Calculated properties

Crystal  Space group  Case  Theory  Remark  Result  observed
Si4Ge3C  P-43m  -  GGA-PBEsol  -  longitudinal speed of sound in a polycrystal 6.864 km/s; transverse speed of sound in a polycrystal 4.056 km/s; elastic Debye temperature 511.3 K  -
PbCdSSe (112̄0)  R3m  t_film = 4.0 Å  GGA-PBEsol  -  surface energy 0.18 J/m²  -
Ge5C3  Cm  -  GGA-PBEsol  -  shortest distance between two atoms 1.530 Å  -
MoRuGe₂ (100)  P2₁  t_film = 14.7 Å  GGA-PBEsol  -  mean distance to the nearest neighbour 2.466 Å; distance between the film's outermost nuclei 13.79 Å; shortest distance between two atoms 2.382 Å  -
Mo₂S₂SeTe  P3m1  -  HSE06 hybrid DFT  doubtful: the step to a band edge, which was taken from another method's bands, may not hold here  calculated widest gap near the Fermi level 0.811 eV; calculated gap between filled and empty levels 0.811 eV  -
w-BN (112̄0)  -  t_film = 5.1 Å  GGA-PBEsol  -  mean distance to the nearest neighbour 1.463 Å; distance between the film's outermost nuclei 3.717 Å; shortest distance between two atoms 1.416 Å  -
Li₃FeF₆  P3̄1m  Ni substitutional on Li (site 2 of 2), substitution level 1/9  optB88-vdW  -  net spin moment of the cell 16 μB; largest spin moment on one atom 4.050 μB  -
HfMoN₂  P6̄m2  neutral antisite Hf on the Mo sublattice, 36 atoms per supercell  GGA-PBEsol  -  density of states within about 0.4 eV of the Fermi level 0.467 states/eV per atom  -
Ca₂SbCl (112̄0)  P3m1  t_film = 6.9 Å  HSE06@PBE  -  electron affinity 2.53 eV  -
InTe  R3m  two-dimensional crystal, 1 layer thick  DFT-LDA  -  calculated smallest direct gap 1.537 eV  InTe (P63/mmc): band gap 1.8 eV (film, 2 layers, scanning tunnelling spectroscopy)
LiAsSe₂ (110)  C2/m  t_film = 16.3 Å  GGA-PBEsol  -  ionization potential 5.03 eV  -
SrCaF₄  P4/mmm  -  r2SCAN meta-GGA  -  bulk modulus 81 GPa  -
GaAlAsBi (112̄0)  R3m  t_film = 8.6 Å  DFT-LDA  doubtful: it includes the strain energy of another functional's geometry  surface energy 0.53 J/m²  -
Zr3Co2Ni2Si5  Pmm2  Ru substituting for Co (next to 6 Si and 2 Zr), 1 in 4  r2SCAN meta-GGA  doubtful: the average over energy may be far from the value at the Fermi level itself, and can even change the other way  density of states within about 0.4 eV of the Fermi level 0.329 states/eV per atom  -
C15 CaAl2  Fd-3m  neutral O interstitial, 24-atom cell, Al-rich  GGA-PBE  doubtful: it includes the strain energy of another functional's geometry  defect formation energy -3.53 eV  -
Na₂Li₄InSb  R3̄m  -  MACE-MPA-0 (machine-learned potential)  -  elastic constant C44 17.31 GPa  -